ZrMoSe4, sheet by PBE+SOC (remark: doubtful) -> DOS near E$_F$ (about ±0.2 eV) 0.628 states/eV per atom
ordered Ta$_{0.5}$Nb$_{0.5}$N [#187] by PET-OMat-S (machine-learned potential) -> elastic constant C$_{44}$ 181.8 GPa, ν$_{VRH}$ 0.277, longitudinal sound speed in the polycrystalline material 7.046 km/s, aggregate shear-wave velocity V$_S$ 3.913 km/s, Θ$_D$ (elastic) 586.3 K
C4 Si2 Ta1 W1 [#156] by r²SCAN -> DOS near E$_F$ (about ±0.2 eV) 0.354 states/eV per atom
SmSI-type hafnium chloronitride by r2SCAN+rVV10 -> volume 16.8 A^3/atom
IrO2 [P42/mnm] by optB88-vdW -> volume 11.0 A^3/atom [observed: volume = 10.68 Å³/atom (diffraction)]
Zr2CN [P4/mmm] by PBE -> volume 12.6 A^3/atom
ordered W$_{0.8}$Mo$_{0.2}$N [#187], under biaxial strain of +1.6% in the (0001) plane by PBEsol -> ε$_{zz}$ (z normal to the (0001) plane) -1.221 %
La2 Mn1 O6 Ru1 [#225] by SevenNet-0 (machine-learned potential) -> volume 12.8 A^3/atom